- In2GaAlSb4 in Pmm2, no. 25: DFT (LDA) B0 51 GPa
- Fe3GaO6 in R3, no. 146: MACE-MPA-0 (machine-learned potential) B0 154 GPa
- zinc-blende magnesium sulfide: DFT-PBE B0 55 GPa [measured: MgS (Fm-3m): bulk modulus 78.9 GPa]
- MgZnPI in P3m1, no. 156: DFT-PBEsol B0 31 GPa
- TiGeO4 in Cmmm, no. 65: DFT-PBE B0 200 GPa
- AgCo2Sn in Pmm2, no. 25: MACE-MPA-0 (machine-learned potential) B0 98 GPa
- InScN2 in P-4m2, no. 115: DFT-PBE B0 126 GPa
- YSc3InN5 in Cm, no. 8: PET-OMAD-S (machine-learned potential) B0 184 GPa
- open-framework silicon (Si24): DFT-PBEsol B0 82 GPa [measured: bulk modulus 91 GPa (powder, synchrotron X-ray diffraction in a diamond anvil cell)]
- MgCdHgTe3 in P3m1, no. 156: DFT-PBEsol B0 40 GPa
- Sr2YInTe5 in Cmc21: DFT-PBE B0 30 GPa
- In6MoO12 in R-3: PET-OMAD-S (machine-learned potential) B0 158 GPa